DFT results

Task: estimate the PBE result for 3R-calcium digermanide.
Answer: electronic DOS in a window of about ±0.2 eV centered on the Fermi energy 0.171 states/eV per atom, mean magnitude of the group velocity on the Fermi surface 4.590 10⁵ m/s, ħω_p (directional average) 2.010 eV, ħω_p,ab 1.766 eV, c-axis Drude plasma frequency 2.426 eV and ρ0λ averaged over transport directions 65.10 10⁻¹⁶ Ω m²

Task: estimate the rSCAN result for Hf2Nb3C2N3 in C2/m, no. 12.
Answer: electronic DOS in a window of about ±0.2 eV centered on the Fermi energy 0.357 states/eV per atom

Task: estimate the PBE result for indium phosphide (InP) in I4/mcm, no. 140.
Answer: electronic DOS in a window of about ±0.2 eV centered on the Fermi energy 0.543 states/eV per atom

Task: estimate the r2SCAN result for Nb3Co3SnGeSi2 in Pm, no. 6 (uniaxially strained by +2% along [100]) (remark: doubtful: the cells may differ in a second way, such as a distortion that only some of them made, so their differences needn't come from the stated change).
Answer: electronic DOS in a window of about ±0.2 eV centered on the Fermi energy 0.790 states/eV per atom, elastic strain energy 0.158 meV atom⁻¹ and uniaxial stress σ (positive in tension) 1.515 GPa

Q: What does PBE give for BiInN2 in P4/mmm, no. 123?
A: The electronic DOS in a window of about ±0.2 eV centered on the Fermi energy is 0.203 states/eV per atom, the mean magnitude of the group velocity on the Fermi surface is 6.820 10⁵ m/s, the arithmetic mean of the Voigt and Reuss shear moduli is 71.42 GPa, the aggregate Young's modulus Y (VRH) is 181.6 GPa, the elastic stiffness c11 is 218.8 GPa and the elastic stiffness c12 is 92.43 GPa.

Q: What does PBEsol give for PbSnPF in Amm2, no. 38?
A: The electronic DOS in a window of about ±0.2 eV centered on the Fermi energy is 0.258 states/eV per atom and the mean magnitude of the group velocity on the Fermi surface is 5.337 10⁵ m/s.

Task: estimate the WC result for RuRh2CoAl4 in P4mm, no. 99 (biaxial ε∥ = -0.75%, (001) plane).
Answer: electronic DOS in a window of about ±0.2 eV centered on the Fermi energy 0.293 states/eV per atom

Task: estimate the r2SCAN result for ordered IrGe0.25Si0.75 in Pm, no. 6.
Answer: electronic DOS in a window of about ±0.2 eV centered on the Fermi energy 0.419 states/eV per atom

Task: estimate the LDA result for MgSnGe2Sb4 in Cm, no. 8 (uniaxially strained by -1.5% along [010]).
Answer: electronic DOS in a window of about ±0.2 eV centered on the Fermi energy 0.399 states/eV per atom and uniaxial stress σ (positive in tension) -1.871 GPa

Task: estimate the r2SCAN result for platinum (Pt).
Answer: electronic DOS in a window of about ±0.2 eV centered on the Fermi energy 1.760 states/eV per atom, mean magnitude of the group velocity on the Fermi surface 4.317 10⁵ m/s, arithmetic mean of the Voigt and Reuss shear moduli 53.56 GPa, aggregate Young's modulus Y (VRH) 150.8 GPa, elastic stiffness c11 331.5 GPa and elastic stiffness c12 242.6 GPa
In experiments on Pt (Fm-3m), the shear modulus is 60.8 GPa (293 K), the Young's modulus is 171 GPa (fcc, 293 K, static), the C11 is 347 GPa (fcc) and the C12 is 254 GPa (fcc).

Task: estimate the PBEsol result for NbSiC2 in P63mc, no. 186.
Answer: electronic DOS in a window of about ±0.2 eV centered on the Fermi energy 0.419 states/eV per atom

Task: estimate the PBEsol+SOC result for A7 antimony (remark: doubtful).
Answer: electronic DOS in a window of about ±0.2 eV centered on the Fermi energy 0.083 states/eV per atom

Q: What does r2SCAN+D3(BJ) give for WHfS3Te in P3m1, no. 156 (external pressure of 1.5 GPa)?
A: The electronic DOS in a window of about ±0.2 eV centered on the Fermi energy is 0.384 states/eV per atom.

Q: What does LDA give for FeCoB2 in Amm2, no. 38 (uniaxially strained by -1% along [100])?
A: The electronic DOS in a window of about ±0.2 eV centered on the Fermi energy is 0.655 states/eV per atom, the mean magnitude of the group velocity on the Fermi surface is 2.066 10⁵ m/s, the spin polarization ratio near the Fermi energy is -33.95 % and the maximum atom-resolved spin moment is 0.890 μB.

Task: estimate the LDA result for ordered HgS0.5Se0.5 in R-3m, no. 166.
Answer: electronic DOS in a window of about ±0.2 eV centered on the Fermi energy 0.527 states/eV per atom and mean magnitude of the group velocity on the Fermi surface 5.395 10⁵ m/s

Q: What does rev-vdW-DF2 give for ordered RuCl2.5Br0.5 in Amm2, no. 38 (biaxial ε∥ = +3%, (001) plane)?
A: The electronic DOS in a window of about ±0.2 eV centered on the Fermi energy is 0.830 states/eV per atom and the mean in-plane stress σ∥ (positive = tensile) is 1.822 GPa.

Task: estimate the optB88-vdW result for MgY2NiAg in Cmmm (remark: doubtful).
Answer: electronic DOS in a window of about ±0.2 eV centered on the Fermi energy 0.684 states/eV per atom

Q: What does PBEsol give for HgMnS2 in R3m, no. 160 (remark: not the ground state; doubtful)?
A: The electronic DOS in a window of about ±0.2 eV centered on the Fermi energy is 0.056 states/eV per atom and the spin polarization ratio near the Fermi energy is 1.78 %.

Q: What does PBE+D3(BJ) give for ZrSnSe4 in P2/m, no. 10 (external pressure of 4 GPa)?
A: The electronic DOS in a window of about ±0.2 eV centered on the Fermi energy is 0.216 states/eV per atom.

Q: What does GFN1-xTB (tight binding) give for AlB3N3P in P3m1, no. 156 (external pressure of 1.5 GPa)?
A: The electronic DOS in a window of about ±0.2 eV centered on the Fermi energy is 0.059 states/eV per atom.

Task: estimate the LDA result for LaAgSb2 in P4/nmm (-2.4% biaxial strain in the (100) plane) (remark: doubtful).
Answer: electronic DOS in a window of about ±0.2 eV centered on the Fermi energy 0.273 states/eV per atom

Q: What does rev-vdW-DF2 give for SrMn2As2 in P-3m1, no. 164 (remark: not the ground state)?
A: The electronic DOS in a window of about ±0.2 eV centered on the Fermi energy is 0.740 states/eV per atom, the spin polarization ratio near the Fermi energy is 1.06 % and the maximum atom-resolved spin moment is 2.312 μB.
When SrMn2As2 (trigonal CaAl2Si2-type, P-3m1) is measured, the ordered moment is 3.6 μB (for Mn, neutron diffraction).

Q: What does PBE give for Ti2Ga3 in P4/m, no. 83?
A: The electronic DOS in a window of about ±0.2 eV centered on the Fermi energy is 0.560 states/eV per atom.

Q: What does PBEsol give for TiCo2Ga in P4/mmm, no. 123?
A: The electronic DOS in a window of about ±0.2 eV centered on the Fermi energy is 0.731 states/eV per atom and the mean magnitude of the group velocity on the Fermi surface is 2.573 10⁵ m/s.

Task: estimate the rSCAN result for CaTiCd4Sb4 in P2/m, no. 10 (uniaxially strained by +2.4% along [010]).
Answer: electronic DOS in a window of about ±0.2 eV centered on the Fermi energy 0.149 states/eV per atom, spin polarization ratio near the Fermi energy 51.91 % and maximum atom-resolved spin moment 1.397 μB

Q: What does LDA give for ordered Ta0.5Nb0.5Cr2 in F-43m, no. 216?
A: The electronic DOS in a window of about ±0.2 eV centered on the Fermi energy is 1.103 states/eV per atom.

Q: What does LDA give for PbZnTiS4 in R3m?
A: The electronic DOS in a window of about ±0.2 eV centered on the Fermi energy is 0.430 states/eV per atom and the maximum atom-resolved spin moment is 0.000 μB.

Q: What does PBEsol give for TaNb in P4/nmm (-2% biaxial strain in the (001) plane)?
A: The electronic DOS in a window of about ±0.2 eV centered on the Fermi energy is 1.425 states/eV per atom.

Task: estimate the PBEsol result for NbCrC in P3m1.
Answer: electronic DOS in a window of about ±0.2 eV centered on the Fermi energy 0.473 states/eV per atom, mean magnitude of the group velocity on the Fermi surface 3.801 10⁵ m/s, arithmetic mean of the Voigt and Reuss shear moduli 126.3 GPa, aggregate Young's modulus Y (VRH) 322.3 GPa, elastic stiffness c11 465.7 GPa and elastic stiffness c12 123.4 GPa

Q: What does PW91 give for NbTaCSi in P4/mmm, no. 123?
A: The electronic DOS in a window of about ±0.2 eV centered on the Fermi energy is 0.518 states/eV per atom and the mean magnitude of the group velocity on the Fermi surface is 5.966 10⁵ m/s.

Q: What does LDA give for LuNi2Si2 in I4/mmm, no. 139?
A: The electronic DOS in a window of about ±0.2 eV centered on the Fermi energy is 0.594 states/eV per atom.

Q: What does vdW-DF-C09 give for iron palladium (FePd) in P3m1, no. 156?
A: The electronic DOS in a window of about ±0.2 eV centered on the Fermi energy is 1.012 states/eV per atom, the mean magnitude of the group velocity on the Fermi surface is 2.791 10⁵ m/s, the spin polarization ratio near the Fermi energy is -69.02 % and the maximum atom-resolved spin moment is 2.842 μB.
In the lab, FePd (P4/mmm) shows an ordered moment of 3.01 μB (powder, for Fe, neutron diffraction at room temperature).